DFT results

crystal, space group, case, theory, remark, cell volume per atom [A^3/atom], experiment
Sn2HfPb3O9, "P4/mmm, no. 123", at 2.5 GPa, SevenNet-0 (machine-learned potential), -, 13.9, -
ZnCdSeTe, "P3m1, no. 156", +2.4% uniaxial strain along [11-20], PET-OMAD-S (machine-learned potential), -, 28.3, -
In2O, Pn-3m, -, PBE, -, 22.7, -
Pb2HfRuO6, I4/m, -, PBEsol, -, 12.9, -
diaboleite (H4Pb2CuO4Cl2), -, -2% biaxial strain in the (001) plane, PBEsol, -, 13.9, unstrained H4Pb2CuO4Cl2 (P4mm): volume = 14.63 Å³/atom (diffraction)
In3BiPAs3, "Amm2, no. 38", -, SevenNet-l3i5 (machine-learned potential), -, 30.3, -
AgSrAsS3, Cc, -, PBE, -, 24.8, -
diamond-cubic Ge, Fd-3m, -, PBE, -, 24.0, "volume = 22.64 Å³/atom (298 K, diffraction)"
PtFe2Ru, "P4/mmm, no. 123", -0.8% uniaxial strain along [110], PBEsol, -, 12.7, -
SnCuBaSe4, "I4mm, no. 107", -, PBEsol, -, 26.8, -
alpha-Cs3Sb2Cl9, "P-3m1, no. 164", -, PET-OMat-S (machine-learned potential), -, 36.0, Cs3Sb2Cl9 (P321): volume = 33.68 Å³/atom (diffraction)
GeSiO4, Cmmm, at 6 GPa, PBEsol+D3, -, 8.5, -
MoTiN2, "P-6m2, no. 187", -, PBE, -, 9.8, -
ZnMgSe2, "P3m1, no. 156", P3m1 order with 25% unlike pairs, PBE, -, 25.2, -
ZnLiN, "P4_2/mmc, no. 131", -, LDA, -, 9.4, ZnLiN (F-43m): volume = 9.67 Å³/atom (diffraction)
B2 MnPt, -, -, PET-OMat-S (machine-learned potential), not the ground state, 15.2, MnPt (P4/mmm): volume = 13.79 Å³/atom (diffraction)
AlIn2AsSb2, "I-4m2, no. 119", -, LDA, -, 29.8, -
PbLi3, "Fm-3m, no. 225", -, r2SCAN, -, 18.7, volume = 18.69 Å³/atom (diffraction)
HfSrP2, "R-3m, no. 166", at 2 GPa, SevenNet-l3i5 (machine-learned potential), -, 22.4, -
Ni9PtMn2, "P4/mmm, no. 123", -, PET-OMat-S (machine-learned potential), -, 11.6, -
Ga2Se3, "P6_122, no. 178", -, PBEsol, -, 24.6, Ga2Se3 (Cc): volume = 24.56 Å³/atom (diffraction)
Ir3CoHf4Sb4, "P-43m, no. 215", -, PBEsol, -, 19.9, -
YRu2P2, I4/mmm, +2% uniaxial strain along [001], PET-OMat-S (machine-learned potential), -, 15.9, -
InBC, P-6m2, -, PET-OMat-S (machine-learned potential), -, 12.4, -
WC-type NbN, -, at 5 GPa, PET-OMAD-S (machine-learned potential), -, 10.5, NbN (P-6m2) at ambient pressure: volume = 10.44 Å³/atom (diffraction)
Al3InN4, "P3m1, no. 156", -2% biaxial strain in the (0001) plane, PET-MAD-S 1.6 (machine-learned potential), -, 11.3, -
Ga2NP, "R3m, no. 160", -, PBEsol, -, 15.6, -
orthorhombic tridymite (SiO2), "C222_1, no. 20", +2% biaxial strain in the (100) plane, non-SCC DFTB (tight binding), -, 14.6, unstrained SiO2 (C2221): volume = 15.08 Å³/atom (diffraction)
zincblende ZnTe, -, -, Stillinger-Weber (force field), -, 28.4, volume = 28.22 Å³/atom (diffraction)
maldonite (BiAu2), -, -, TPSS, -, 21.4, volume = 20.87 Å³/atom (diffraction)
Y2TaNbO8, C2, +2.4% biaxial strain in the (010) plane, SevenNet-l3i5 (machine-learned potential), -, 13.1, -
VSe, "Cmcm, no. 63", -, MACE-MPA-0 (machine-learned potential), doubtful: it relaxed to a cell whose proportions differ from the given one's by over 8%, 17.9, VSe (P63/mmc): volume = 16.59 Å³/atom (diffraction)